First-principles data

Formula & Symmetry & System & observed & Functional & Remark & Result \\
\hline
Pd3Hg & I4/mmm & - & - & vdW-DF & - & volume 18 Å³ per atom \\
SrPdCu4 & P-6m2 & - & - & DFT (PBEsol) & - & volume 16 Å³ per atom \\
CuAsS & P-3m1 & (10-10) plane strained biaxially by -1.6% & unstrained CuAsS (Pnma): volume 19.35 Å³/atom (298 K, diffraction) & DFT (PBEsol) & - & volume 19 Å³ per atom \\
Ti2B & R3m & - & - & MS-B86bl & doubtful: it includes the strain energy of another functional's geometry & energy of formation -0.5 eV per atom \\
TiSnTe & P4/nmm & - & - & PET-OMat-S (machine-learned potential) & - & lowest optical phonon at the zone centre (negative if imaginary) 64.69 cm⁻¹ \\
W3Mo5 & C2 & - & - & PET-OMAD-S (machine-learned potential) & - & lowest optical phonon at the zone centre (negative if imaginary) 131.6 cm⁻¹ \\
Be2Sn2P3As & C2 & +2.4% biaxial strain in (001), no Poisson relaxation & - & DD-r²SCANH & - & computed band gap 1.5 eV \\
ZrTi5N6 & P-3m1 & - & - & hybrid DFT (HSE06) & doubtful: it includes the strain energy of another functional's geometry & energy of formation -1.8 eV per atom \\
HfTaF6 & Fm-3m & - & - & DFT (PBEsol) & doubtful: a missing or small moment may come from starting with too little spin, or none & lowest optical phonon at the zone centre (negative if imaginary) 88.44 cm⁻¹ \\
A15 V3Au & Pm-3n & +1.6% biaxial strain in the (110) plane & unstrained V3Au (Pm-3m): volume 15.57 Å³/atom (diffraction) & r²SCAN+SOC & - & volume 14 Å³ per atom \\
RhNiMgIn & Pmmm & - & - & DFT (PBEsol) & - & density of states within about 0.4 eV of the Fermi level 0.361 states/eV per atom; highest zone-centre vibration of the computed cell 328.9 cm⁻¹ \\
Li2ThBr6 & P-31m & - & - & SCAN & doubtful & mean electron mass 8.93 electron masses \\
La2Ni3P4 & P-4m2 & - & - & hybrid DFT (HSE06) & - & density of states within about 0.2 eV of the Fermi level 0.292 states/eV per atom \\
Al3B2As5 & Imm2 & - & - & hybrid DFT (HSE06) & - & volume 19 Å³ per atom \\
Ti2Fe3P2 & R3m & - & - & DFT (PBEsol) & without LO-TO splitting & top optical phonon 373 cm⁻¹ \\
InGaAlVAs4 & Pm & - & - & DFT (PBEsol) & - & longitudinal speed of sound in a polycrystal 4.503 km/s; transverse speed of sound in a polycrystal 2.259 km/s; elastic Debye temperature 261.9 K \\